Simulation summary

Experimentally, HfO2 (phase not stated) has a smallest direct gap of 5.9 eV. At the r2SCAN level, rutile HfO2 shows a calculated smallest direct gap of 4.531 eV.
According to PW91, Li2AuAl3O6 (C2/m) has a hole mass (harmonic mean over directions) of 0.405 m_e.
According to PBE+D3(BJ), wurtzite CdSe has a lowest optical phonon at the zone centre (negative if imaginary) of 26.22 cm⁻¹.
At the PBEsol level, Li2IrO3 (C2/m) (+3% uniaxial strain along [001]) shows a longest distance from O to its first shell of neighbours of 2.451 Å and a mean transverse strain of -0.913 %.
As measured, MgWO4 (P2/c) has a volume of 10.98 Å³/atom (diffraction). According to PBEsol, MgWO4 (I41/amd) has a volume of 12.7 Å³/atom.
At the PBE+D3(BJ) level, VPtSe4 (C2/m) (-2.4% biaxial strain in the (100) plane) shows a lattice constant a of 12.59 Å, a lattice constant b of 3.469 Å, a lattice constant c of 6.148 Å, a density of 7.946 g/cm³, a mean distance to the nearest neighbour of 2.496 Å and a shortest distance from V to its first shell of neighbours of 2.490 Å.
According to PBE, Fe3Ir4In (Pmmm) has a density of states at the Fermi level of 1.011 states/eV per atom, a spin polarisation near the Fermi level of -53.16 % and a largest spin moment on one atom of 3.099 μB.
At the LDA level, ilmenite NaSbO3 (R-3) (-0.5% biaxial strain in the (0001) plane) shows a mean electron mass of 0.38 m_e.
According to PBEsol, ZnSiN2 (R3m) (-1.2% biaxial strain in the (0001) plane) has a lattice constant a of 3.022 Å, a lattice constant c of 15.59 Å, a density of 4.909 g/cm³, a mean distance to the nearest neighbour of 1.771 Å, a shortest distance from Zn to its first shell of neighbours of 1.925 Å and a longest distance from Zn to its first shell of neighbours of 2.087 Å.
At the MACE-MPA-0 (machine-learned potential) level, ordered SrTi0.5Zr0.5O3 (P4mm) shows a volume of 13.8 Å³/atom.
According to PBE, ordered CoSi0.25Ge0.75 (R3) has a calculated band gap of 0.00 eV.
According to LDA, MoCoSi (P-62m) has a density of states within about 0.2 eV of the Fermi level of 1.154 states/eV per atom.
At the PBEsol level, Cd4S2SeTe (R3m) (+1% biaxial strain in the (0001) plane) shows a strain normal to the (0001) plane of -0.889 %.
According to PBE, SmCr4Fe2Ga6 (Immm) has a volume of 14.8 Å³/atom.
According to PET-MAD-S 1.6 (machine-learned potential), YScN2 (P4/mmm) has an energy of formation of -2.02 eV/atom.
At the PBEsol level, Ga4AlSb5 (I-4) shows an energy of formation of -0.12 eV/atom.
At the PBE+U level, CaCoV2O7 (P21) shows a net moment of 0.46 μB/atom.
At the LAK level, PbHg4S5 (Imm2) (-2% biaxial strain in the (100) plane) shows a calculated band gap of 0.94 eV.
Experiment gives Nb2O5 (orthorhombic T-phase, Pbam) a band gap of 3.42 eV (powder, UV-vis spectroscopy). According to optB88-vdW, Nb2O5 (Pmmn) has a calculated smallest direct gap of 2.886 eV.
At the optB88-vdW level, HfPd5 (F-43m) (remark: doubtful: it includes the strain energy of another functional's geometry) shows an energy of formation of -0.40 eV/atom.
According to PBEsol, PtSn4 (Ccce) (+1.5% biaxial strain in the (001) plane, other dimensions held) has a density of states within about 0.2 eV of the Fermi level of 0.382 states/eV per atom, an energy relative to the unstrained cell of 4.851 meV/atom and a mean in-plane stress, positive in tension of 2.025 GPa.
According to CHGNet 0.3.0 (machine-learned potential), AlBP2 (Pm) (+1% uniaxial strain along [001]) has an energy relative to the unstrained cell of 0.510 meV/atom and a uniaxial stress, positive in tension of 0.917 GPa.
Measurements on unstrained MnZn (Pm-3m) find a volume of 14.47 Å³/atom (diffraction). At the RPBE level, B2 MnZn (Pm-3m) (-0.8% biaxial strain in the (001) plane) shows a volume of 14.4 Å³/atom.
According to r2SCAN, Pb3Sn2S5 (C2/m) (+1.12% shear strain between [100] and [010]) has a calculated band gap of 0.20 eV.
According to PBEsol, YLuO3 (R-3c) (remark: doubtful) has a hole mass (harmonic mean over directions) of 0.756 m_e.
At the PBEsol level, Na6AsPS4Se4 (P1) (-1% biaxial strain in the (001) plane) shows a volume of 22.3 Å³/atom.
Experiment gives Ge0.6Si0.4 (alloy, amorphous) an optical gap of 1.53 eV (film, hydrogenated (about 10 at.% H), E04 gap (absorption 10^4 cm-1), photothermal deflection spectroscopy). At the PBE level, ordered Ge0.6Si0.4 (R3m) (-1.5% biaxial strain in the (100) plane) shows a calculated band gap of 0.22 eV.
According to PBE+D3(BJ), Al6P2As3Sb (Cm) has a mean electron mass of 0.18 m_e.
According to PBE, Ba2SnTiO6 (Fm-3m) (+2% biaxial strain in the (001) plane, other dimensions held) (remark: without LO-TO splitting) has a top optical phonon of 672 cm-1.
At the PBEsol level, CaAl2Si2 (P-3m1) (+3% biaxial strain in the (0001) plane, other dimensions held) shows a density of states within about 0.2 eV of the Fermi level of 0.174 states/eV per atom, an energy relative to the unstrained cell of 19.93 meV/atom and a mean in-plane stress, positive in tension of 4.788 GPa.
According to PBE, CaPbTi2O6 (Pmm2) (on the lattice of SrPbTi2O6) (remark: doubtful) has a mean electron mass of 1.00 m_e.
At the PBE level, PtNi3Ge2Si2 (Pm) (+1.5% biaxial strain in the (100) plane, other dimensions held) shows a density of states within about 0.2 eV of the Fermi level of 0.353 states/eV per atom, an energy relative to the unstrained cell of 5.852 meV/atom and a mean in-plane stress, positive in tension of 4.466 GPa.